Calculated properties

Calculations on wurtzite cadmium sulfide [P6_3mc, #186] (at p = 2 GPa) with DFT-PBE yield a harmonic average of the effective mass of holes over crystal directions of 0.347 m₀. In experiments on CdS (wurtzite, P63mc) at ambient pressure, the hole mass is 0.8 m_e.

With DFT-PBEsol, we obtain for hexagonal La2O2S [P-3m1] a harmonic average of the effective mass of holes over crystal directions of 1.548 m₀.

With DFT-PBEsol, we obtain for Sr4SeS3 [Pm-3m] a harmonic average of the effective mass of holes over crystal directions of 0.461 m₀, an isotropic shear modulus μ (Hill approximation) of 33.08 GPa, a VRH Young's modulus of 81.60 GPa, an ω_max(Γ) of the simulation cell of 200.1 cm^-1, a ΔE_mix vs. Fm-3m SrS and Fm-3m SrSe of 11.06 meV/atom and an isotropic Poisson ratio (VRH) of 0.233.

With revPBE, we obtain for CdPbSe2 [P-4m2, #115] a harmonic average of the effective mass of holes over crystal directions of 0.719 m₀.

With DFT (LDA), we obtain for antifluorite sodium selenide [Fm-3m, #225] (at p = 0.5 GPa) (remark: doubtful) a harmonic average of the effective mass of holes over crystal directions of 0.698 m₀.

Calculations on zincblende zinc sulfide [F-43m, #216] with DFT-PBEsol yield a harmonic average of the effective mass of holes over crystal directions of 0.354 m₀, an isotropic shear modulus μ (Hill approximation) of 34.54 GPa, a VRH Young's modulus of 90.58 GPa, a C11 of 107.8 GPa and a C12 of 66.04 GPa. In experiments on ZnS (F-43m), the hole mass is 0.59 m_e (zincblende, 300 K), the shear modulus is 31.8 GPa (β, polycrystal), the Young's modulus is 74.5 GPa (Cleartran), the C11 is 104.6 GPa (cubic, 293 K) and the C12 is 62.7 GPa (zinc blende).

With DFT-PBE, we obtain for Ca4Se3S [Pm-3m] a harmonic average of the effective mass of holes over crystal directions of 0.415 m₀ and a ΔE_mix vs. Fm-3m CaS and Fm-3m CaSe of 12.18 meV/atom.

Calculations on Sc2AlN3 [I4/mmm] with TASK yield a harmonic average of the effective mass of holes over crystal directions of 0.405 m₀.

Calculations on rocksalt sodium bromide [Fm-3m, #225] ((110) in-plane biaxial strain of -1%) with WC yield a harmonic average of the effective mass of holes over crystal directions of 1.040 m₀.

Calculations on O3-NaRhO2 [R-3m, #166] ((0001) in-plane biaxial strain of -1.5%) with WC yield a harmonic average of the effective mass of holes over crystal directions of 3.613 m₀, an E_strained − E_unstrained of 4.663 meV/atom and a ⟨σ_∥⟩ (tension positive) of -4.656 GPa.

With PW91+SOC, we obtain for InBN2 [P-4m2, #115] a harmonic average of the effective mass of holes over crystal directions of 0.306 m₀.

Calculations on cubic BAs [F-43m] with revPBE yield a harmonic average of the effective mass of holes over crystal directions of 0.236 m₀.

Calculations on InGa2AlAs4 [P-4m2] with DFT-PBEsol yield a harmonic average of the effective mass of holes over crystal directions of 0.074 m₀.

Calculations on zincblende aluminum arsenide (under biaxial strain of -2.4% in the (110) plane, other dimensions fixed) with PBE+D4 yield a harmonic average of the effective mass of holes over crystal directions of 0.259 m₀, an E_strained − E_unstrained of 15.49 meV/atom and a ⟨σ_∥⟩ (tension positive) of -4.698 GPa.

Calculations on AgNCO [R3m, #160] with DFT-r2SCAN yield a harmonic average of the effective mass of holes over crystal directions of 1.236 m₀.

With DFT-PBEsol, we obtain for normal spinel magnesium orthotitanate (remark: doubtful) a harmonic average of the effective mass of holes over crystal directions of 1.729 m₀.

With PBE+D3(BJ), we obtain for hexagonal CdH2O2 a harmonic average of the effective mass of holes over crystal directions of 1.167 m₀, an isotropic shear modulus μ (Hill approximation) of 23.11 GPa, a VRH Young's modulus of 59.66 GPa, a C11 of 108.3 GPa and a C12 of 52.89 GPa.

Calculations on BeZnSe2 [R3m, #160] (under biaxial strain of +1.5% in the (0001) plane, other dimensions fixed) with DFT-PBE yield a harmonic average of the effective mass of holes over crystal directions of 0.337 m₀.

Calculations on cubic cadmium telluride (uniaxially strained by -1.5% along [001]) with DFT-PBEsol yield a harmonic average of the effective mass of holes over crystal directions of 0.129 m₀, an isotropic shear modulus μ (Hill approximation) of 14.01 GPa, a VRH Young's modulus of 37.86 GPa, an E_strained − E_unstrained of 0.583 meV/atom and a σ (uniaxial, tension positive) of -0.348 GPa. Measurements on unstrained CdTe (F-43m) find a hole mass of 0.72 mₑ (of the heavy hole) and a shear modulus of 14.2 GPa. Measurements on unstrained CdTe (zincblende, F-43m) find a Young's modulus of 37 GPa.

Calculations on half-Heusler LiZnAs [F-43m] with PBEsol+D3 yield a harmonic average of the effective mass of holes over crystal directions of 0.133 m₀.

Calculations on Al4SbAs3 [P-43m] with DFT (LDA) yield a harmonic average of the effective mass of holes over crystal directions of 0.198 m₀, an isotropic shear modulus μ (Hill approximation) of 37.85 GPa, a VRH Young's modulus of 96.15 GPa, an ω_max(Γ) of the simulation cell of 388.1 cm^-1, a ΔE_mix vs. F-43m AlAs and F-43m AlSb of 26.41 meV/atom and an isotropic Poisson ratio (VRH) of 0.270.

With PBE+D3(BJ), we obtain for wurtzite aluminum nitride [P6_3mc, #186] ((0001) in-plane biaxial strain of -1%) a harmonic average of the effective mass of holes over crystal directions of 0.781 m₀, an E_strained − E_unstrained of 3.150 meV/atom and a ⟨σ_∥⟩ (tension positive) of -4.800 GPa.

With RPBE, we obtain for α-calcium fluoride a harmonic average of the effective mass of holes over crystal directions of 2.161 m₀.

With DFT-PBEsol, we obtain for ScGaN2 [R-3m, #166] (lattice fixed to that of ScInN2) a harmonic average of the effective mass of holes over crystal directions of 0.589 m₀.